When A15 V3Ga (Pm-3n) is calculated with HISS (remark: without LO-TO splitting), the highest phonon wavenumber at q = 0 (without LO–TO splitting) is 285 cm-1.
As measured, unstrained CrSiTe3 (rhombohedral van der Waals layered, R-3) has an ordered moment of 2.8 μB (single crystal, for Cr, 2 K, isothermal magnetization). When chromium silicon telluride (R-3) (uniaxially strained by +2.4% along [1-100], zero transverse strain) is calculated with HISS, the largest on-site spin moment is 3.549 μB.
When CoAsO4 (C2/m) is calculated with GW (G0W0@r2SCAN), the calculated lowest direct bandgap is 3.199 eV.
When MAX-phase Ta2GaC (under biaxial strain of -1.2% in the (0001) plane) is calculated with AM05, the mean atomic volume is 13.8 Å3/atom.
We ran PBEsol on Cu3SbSe4 (P-43m) (cell parameters taken from Cu3AsSe4) and found that its electronic DOS in a window of about ±0.2 eV centered on the Fermi energy is 0.308 states/eV per atom.
We ran r2SCAN on TaW5 (P-1) and found that its mean atomic volume is 16.2 Å3/atom.
We ran optPBE-vdW on GaAl2BP4 (P3m1) (under biaxial strain of +1.5% in the (0001) plane, other dimensions fixed) and found that its strain-induced change in total energy is 5.283 meV atom⁻¹ and its average in-plane normal stress (+ tensile, − compressive) is 2.943 GPa.
When MgLuAu2Zn2 (P-3m1) (cell parameters taken from MgLaAu2Zn2) is calculated with vdW-DF-C09, the electronic DOS in a window of about ±0.2 eV centered on the Fermi energy is 0.406 states/eV per atom.
We ran r2SCAN on ordered Ga0.8Al0.2P (I-4) and found that its ρ_calc is 3.765 g/cc, its mean nearest-neighbour (NN) spacing is 2.362 Å, its lattice parameter a is 8.629 Å, its unit cell dimension c is 5.458 Å and its ⟨dNN⟩ (P site, 4-fold coordination) is 2.363 Å.
We ran PBEsol on ordered Cd0.5Zn0.5O (P3m1) and found that its wavenumber of the lowest-lying optical phonon at the Brillouin zone centre (negative if imaginary) is 26.02 cm-1, its lattice thermal conductivity (κxx + κyy + κzz)/3 at room temperature is 5.549 W/(m K), its 300 K lattice thermal conductivity (LTC) transverse to the c axis is 6.942 W/(m K) and its average κL at room temperature (isotopically pure) is 5.711 W/(m K).
When Hf2In2N (R-3m) is calculated with MACE-MPA-0 (machine-learned potential), the K0 is 114 GPa.
We ran LDA on Cu2Au7 (P-31m) and found that its mean atomic volume is 15.8 Å3/atom.
We ran HSE06 on ordered Cd0.75Zn0.25Se (R3m) (P = 4 GPa) and found that its calculated band gap Eg is 1.71 eV.
We ran PET-MAD-S 1.6 (machine-learned potential) on Nb6Mo5W (Imm2) and found that its K0 is 148 GPa.
When Mg4SnS4Te (R3m) is calculated with AM05, the mean atomic volume is 20.7 Å3/atom.
We ran HSEsol on Hg3Al3Sb3SO2 (Cm) and found that its calculated band gap Eg is 0.94 eV.
We ran vdW-DF2 on MgHf3ZrZn (I4/mmm) and found that its mean atomic volume is 22.3 Å3/atom.
We ran r2SCAN on BeZnSe2 (R3m) (uniaxial [0001] strain of +3%) and found that its calculated band gap Eg is 2.62 eV.
We ran r2SCAN on titanite-type CaAlTaO5 and found that its formation energy from the elements is -3.32 eV per atom.
We ran LDA on LaZn3Al (I4mm) and found that its electronic DOS in a window of about ±0.2 eV centered on the Fermi energy is 0.417 states/eV per atom.
When In2GaAlN4 (R3m) is calculated with evGW0@PBEsol, the calculated lowest direct bandgap is 1.300 eV.
We ran PET-MAD-S 1.6 (machine-learned potential) on Mg2In2O5 (R3m) and found that its mean atomic volume is 12.9 Å3/atom.
We ran BEEF-vdW on AgCuSb (F-43m) (remark: without LO-TO splitting) and found that its highest phonon wavenumber at q = 0 (without LO–TO splitting) is 162 cm-1.
When AlPtS2 (R-3m) is calculated with PBEsol, the K0 is 103 GPa.
We ran PBEsol+D3(BJ) on SrAuSb (P-6m2) (uniaxial [11-20] strain of +0.8%) and found that its electronic DOS in a window of about ±0.2 eV centered on the Fermi energy is 0.191 states/eV per atom.
We ran r2SCAN+D3(BJ) on AsOBr (P4/nmm) (cell parameters taken from SbOBr) and found that its calculated band gap Eg is 1.14 eV.
When ordered Cd0.75Hg0.25S (Cmmm) is calculated with PBEsol, the ρ_calc is 6.917 g/cc, the mean nearest-neighbour (NN) spacing is 2.626 Å, the lattice parameter a is 7.645 Å, the length of lattice vector b is 10.94 Å, the unit cell dimension c is 3.826 Å and the ⟨dNN⟩ (Cd site, 6-fold coordination) is 2.711 Å.
When MgCdSnS3 (P3m1) (+1% biaxial strain in the (11-20) plane, other dimensions held) is calculated with HSE06 (remark: without LO-TO splitting), the highest phonon wavenumber at q = 0 (without LO–TO splitting) is 294 cm-1.
We ran PET-MAD-S 1.6 (machine-learned potential) on Ba2Zn2AsSbF2 (P4mm) (uniaxially strained by -1.5% along [100], zero transverse strain) and found that its strain-induced change in total energy is 1.631 meV atom⁻¹ and its uniaxial normal stress (compression negative) is -1.553 GPa.
When Pt2CuLi (Fm-3m) is calculated with BEEF-vdW, the calculated band gap Eg is 0.00 eV.
We ran HSE06 on Ca2MgSbAs (Cmc21) and found that its calculated lowest direct bandgap is 1.576 eV.
When Cd8S6SeTe (R3m) is calculated with N12 (remark: doubtful: it includes the strain energy of another functional's geometry), the formation energy from the elements is -0.51 eV per atom.